Simulation summary

Crystal	Symmetry	Case	Method	Remark	Result	experiment
InGaAl₅P₇	R3m	neutral P-on-Al antisite (P_{Al}) (site 3 of 5), simulation box of 42 atoms	HSE06 hybrid DFT	-	calculated maximum gap around the Fermi energy 0.636 eV; calculated electronic gap between occupied and empty levels 0.288 eV	-
monoclinic germanium(II) sulfide (GeS)	P2$_1$/m	Pb atom occupying a Ge lattice site, 4.17% Pb	HSE06 hybrid DFT	-	calculated maximum gap around the Fermi energy 0.964 eV; calculated electronic gap between occupied and empty levels 0.964 eV	undoped GeS (Pnma): band gap = 1.8 eV (300 K)
orthorhombic SrPbHf$_2$O$_6$	Amm2	N atom occupying an O lattice site (site 4 of 4), 1 in 18	GW (G0W0@r2SCAN)	doubtful	calculated maximum gap around the Fermi energy 2.155 eV	-
rhombohedral Cd$_6$SeTe$_5$	R3	-	DFT (PBEsol)	-	calculated maximum gap around the Fermi energy 0.556 eV; calculated electronic gap between occupied and empty levels 0.556 eV	-
Hf2N2Se	Immm	Bi substituting for Se, 1 in 5	HISS	-	calculated maximum gap around the Fermi energy 1.221 eV; calculated electronic gap between occupied and empty levels 1.221 eV; M$_{tot}$ per cell 1 μ_B; largest local spin magnetic moment μ$_{spin}$ 0.376 μ_B	-
rhombohedral ordered In$_{0.5}$Al$_{2.5}$N$_2$As	R3	neutral As vacancy (next to 4 Al), 48-atom cell	r2SCAN meta-GGA	-	calculated maximum gap around the Fermi energy 1.165 eV; calculated electronic gap between occupied and empty levels 0.000 eV	-
monoclinic Sc$_4$InAlN$_6$	Pm	-	DFT (PBEsol)	-	calculated maximum gap around the Fermi energy 0.802 eV; calculated electronic gap between occupied and empty levels 0.802 eV	-
monoclinic silver bismuth tungstate (AgBiW$_2$O$_8$)	C2/m	-	DD-r2SCANH	-	calculated maximum gap around the Fermi energy 4.364 eV; calculated electronic gap between occupied and empty levels 4.364 eV	-
gamma-Ba$_4$Ta$_2$O$_9$	P6$_3$/m	-	B3PW91	-	calculated maximum gap around the Fermi energy 5.952 eV; calculated electronic gap between occupied and empty levels 5.952 eV	-
cubic zinc telluride (ZnTe)	F$\bar{4}$3m	Ta atom occupying a Zn lattice site, 1 in 16	HSE03	-	calculated maximum gap around the Fermi energy 1.393 eV; M$_{tot}$ per cell 3 μ_B; largest local spin magnetic moment μ$_{spin}$ 1.310 μ_B	undoped ZnTe (F-43m): band gap = 2.26 eV
monoclinic RaBiO$_2$I	C2/c	S atom occupying an O lattice site, 1 in 12	HSE06 hybrid DFT	-	calculated maximum gap around the Fermi energy 3.761 eV; calculated electronic gap between occupied and empty levels 3.761 eV	-
Sc2In3AlN6	Pmm2	P substituting for N (site 4 of 6), 1 in 12	M11	-	calculated maximum gap around the Fermi energy 6.300 eV; calculated electronic gap between occupied and empty levels 6.300 eV	-
BaSr2AlO4F	I4/mcm	Y substituting for Sr, 1 in 8	DD-r2SCANH	-	calculated maximum gap around the Fermi energy 5.170 eV; calculated electronic gap between occupied and empty levels 2.400 eV; M$_{tot}$ per cell 1 μ_B; largest local spin magnetic moment μ$_{spin}$ 0.572 μ_B	-
monoclinic ordered Ge$_{0.875}$Si$_{0.125}$	P2$_1$/m	neutral Si on the Ge site (site 5 of 7), 64-atom cell	HSEsol	-	calculated maximum gap around the Fermi energy 0.515 eV; calculated electronic gap between occupied and empty levels 0.515 eV	-
kesterite-type CZGeS	-	B atom occupying a Cu lattice site (site 1 of 2), 1 in 8	AM05	-	calculated maximum gap around the Fermi energy 0.538 eV; calculated electronic gap between occupied and empty levels 0.538 eV	undoped Cu2ZnGeS4 (I-4): band gap = 2.11 eV (10 K, optical transmission)
rhombohedral Cu$_3$NbS$_3$Se	R3m	Mg atom occupying a Cu lattice site, 1 in 12	HSE06 hybrid DFT	-	calculated maximum gap around the Fermi energy 1.678 eV; calculated electronic gap between occupied and empty levels 0.333 eV; M$_{tot}$ per cell 1 μ_B; largest local spin magnetic moment μ$_{spin}$ 0.500 μ_B	-